Calculated properties

LaYCN₂O₂ in P3m1, No. 156; DFT (PBEsol); elastic constant C33 205.2 GPa; elastic constant C44 10.77 GPa; polycrystalline Poisson's ratio ν (Hill average) 0.399; polycrystalline P-wave velocity 5.612 km s⁻¹; polycrystalline transverse sound velocity 2.305 km s⁻¹; θD from elastic constants 315.1 K
Ta₄CoSi in I422, No. 97; DFT (PBEsol); elastic constant C33 369.3 GPa; elastic constant C44 108.1 GPa; polycrystalline Poisson's ratio ν (Hill average) 0.304; polycrystalline P-wave velocity 5.073 km s⁻¹; polycrystalline transverse sound velocity 2.689 km s⁻¹; θD from elastic constants 359.1 K [expt.: Ta4CoSi (P4/mcc): Debye temperature 346 K (polycrystal, calorimetric, heat capacity at 0.6-10 K)]
SrCaAu₂Al₂ in P3̄m1, No. 164; DFT (PBEsol); elastic constant C33 58.30 GPa; elastic constant C44 25.74 GPa; direction-averaged Drude plasma frequency 4.743 eV; intraband plasma frequency ωp (E ∥ ab) 5.281 eV; c-axis Drude plasma frequency 3.421 eV; directionally averaged resistivity–mean free path product 13.71 10⁻¹⁶ Ω m²
YNi₂SiP in I4mm, No. 107; DFT (PBEsol); elastic constant C33 269.4 GPa; elastic constant C44 107.3 GPa; polycrystalline Poisson's ratio ν (Hill average) 0.261; polycrystalline P-wave velocity 6.660 km s⁻¹; polycrystalline transverse sound velocity 3.785 km s⁻¹; θD from elastic constants 519.4 K
Nb₂BP in P6₃/mmc, No. 194; DFT (PBEsol); elastic constant C33 413.9 GPa; elastic constant C44 213.7 GPa; polycrystalline Poisson's ratio ν (Hill average) 0.227; polycrystalline P-wave velocity 7.814 km s⁻¹; polycrystalline transverse sound velocity 4.646 km s⁻¹; θD from elastic constants 638.0 K
Zr2AlSb3 in P-4m2; DFT (PBEsol); elastic constant C33 189.3 GPa; elastic constant C44 64.21 GPa; direction-averaged Drude plasma frequency 3.661 eV; intraband plasma frequency ωp (E ∥ ab) 4.345 eV; c-axis Drude plasma frequency 1.566 eV; directionally averaged resistivity–mean free path product 22.47 10⁻¹⁶ Ω m²
ZnWN2 in P63mc; DFT (PBEsol); elastic constant C33 656.0 GPa; elastic constant C44 76.21 GPa; polycrystalline Poisson's ratio ν (Hill average) 0.285; polycrystalline P-wave velocity 6.351 km s⁻¹; polycrystalline transverse sound velocity 3.482 km s⁻¹; θD from elastic constants 528.6 K
SrPt₂Cd₃ in P6/mmm, No. 191; BEEF-vdW; elastic constant C33 139.2 GPa; elastic constant C44 32.21 GPa; polycrystalline Poisson's ratio ν (Hill average) 0.324; polycrystalline P-wave velocity 3.253 km s⁻¹; polycrystalline transverse sound velocity 1.658 km s⁻¹; θD from elastic constants 193.3 K
Sc₂TiGaC in P4/mmm, No. 123; DFT (PBEsol); elastic constant C33 309.4 GPa; elastic constant C44 91.10 GPa; polycrystalline Poisson's ratio ν (Hill average) 0.184; polycrystalline P-wave velocity 7.522 km s⁻¹; polycrystalline transverse sound velocity 4.679 km s⁻¹; θD from elastic constants 607.5 K
Y₄InZn in P4/mmm, No. 123; HSE06 hybrid DFT; elastic constant C33 75.13 GPa; elastic constant C44 46.20 GPa; polycrystalline Poisson's ratio ν (Hill average) 0.237; polycrystalline P-wave velocity 4.265 km s⁻¹; polycrystalline transverse sound velocity 2.503 km s⁻¹; θD from elastic constants 271.9 K
Ta2Ti2Ru in I4/mmm; r2SCAN meta-GGA; elastic constant C33 197.2 GPa; elastic constant C44 102.6 GPa; polycrystalline Poisson's ratio ν (Hill average) 0.324; polycrystalline P-wave velocity 4.919 km s⁻¹; polycrystalline transverse sound velocity 2.508 km s⁻¹; θD from elastic constants 327.8 K
Zr4TiGa in P4/mmm; HSE06 hybrid DFT; elastic constant C33 140.6 GPa; elastic constant C44 60.39 GPa; polycrystalline Poisson's ratio ν (Hill average) 0.308; polycrystalline P-wave velocity 5.062 km s⁻¹; polycrystalline transverse sound velocity 2.664 km s⁻¹; θD from elastic constants 322.0 K